How well do first-principles methods describe CsAgCl3 (I4/mmm)?

### Lattice constant c
| source | value | notes |
|---|---|---|
| DFT-r2SCAN | 10.55 Å | calculated |
| measured | 10.824 Å | diffraction |

### Lattice constant a
| source | value | notes |
|---|---|---|
| DFT-r2SCAN | 7.248 Å | calculated |
| measured | 7.222 Å | diffraction |

### Volume
| source | value | notes |
|---|---|---|
| r²SCAN+rVV10 | 26.85 Å³/atom | calculated |
| DFT-PBE | 30.16 Å³/atom | calculated |
| DFT-r2SCAN | 27.82 Å³/atom | calculated |
| vdW-DF3-opt2 | 26.98 Å³/atom | calculated |
| HSE06+D3 | 27.71 Å³/atom | calculated |
| r²SCANh | 28.59 Å³/atom | calculated |
| HSEsol | 27.8 Å³/atom | calculated |
| measured | 28.23 Å³/atom | diffraction |